First-principles data

| compound | space group | case | functional | computed E$_{g}$ [eV] | expt. |
|---|---|---|---|---|---|
| face-centered tetragonal indium | - | - | r²SCAN-L | 0.0 | band gap 0 eV (a metal, no gap) |
| hexagonal Pt$_{2}$Si$_{3}$ | #194 | - | DFT-r2SCAN | 0.0 | - |
| tetragonal Ga$_{2}$GeSe | #122 | (110) surface plane, 10.1 Å thick film | HISS | 1.5 | - |
| trigonal Pt$_{7}$Ni$_{2}$ | #162 | (11$\bar{2}$0) surface plane, 7.1 Å thick film | DFT-HSE06 | 0.0 | - |
| orthorhombic In$_{3}$GaP$_{2}$Sb$_{2}$ | #38 | - | DFT-PBEsol | 0.0 | - |
| tetragonal YScAuAg | #99 | - | r²SCAN+SOC | 0.0 | - |
| tetragonal Cs$_{3}$H$_{2}$F | #139 | (100) surface plane, 6.5 Å thick film | DFT-r2SCAN | 2.2 | - |
| MgAu2Ga | P63/mmc | - | DFT-HSE06 | 0.0 | - |
| orthorhombic YB$_{2}$C | #55 | (010) surface plane, 10.2 Å thick film | DFT-HSE06 | 0.0 | - |
| NiCuTe | - | (001) thin film, ca. 12 Å thick, in the ordered crystal's own setting, outermost Cu sites occupied by Fe | DFT-HSE06 | 0.0 | - |
| Y3PtZn3Si2 | P-62m | - | DFT-PBEsol | 0.0 | - |
| monoclinic Be$_{3}$HgMgZnTe$_{6}$ | #8 | - | DFT-r2SCAN | 1.2 | - |
| AgAlSe2 | Fdd2 | - | r²SCANh | 2.4 | AgAlSe2 (I-42d): band gap 2.55 eV |
| rhombohedral RhTeS$_{2}$ | #166 | (11$\bar{2}$0) surface plane, 5.3 Å thick film | DFT-HSE06 | 0.0 | - |
| Au$_{4}$AgSn | - | (010) thin film, ca. 13 Å thick, in the ordered crystal's own setting, outermost Au sites occupied by In | TASK | 0.0 | - |
| Y2CN2O2 | P-3m1 | - | DFT-PBEsol | 3.9 | - |